Calculated properties

* CsPbCO$_{3}$F (space group P$\bar{6}$m2, No. 187), (0001) biaxial strain, ε = +1.5%: HSE06 a-axis length 5.524 Å, length of lattice vector c 4.951 Å, crystal density 5.319 g/cm3, mean NN distance 1.887 Å, minimum first-shell distance around C 1.284 Å, maximum first-shell bond length around carbon 1.284 Å [experiment: unstrained CsPbCO3F (P-6m2): a = 5.393, c = 5.116 Å (single crystal, 213 K, single-crystal X-ray diffraction)]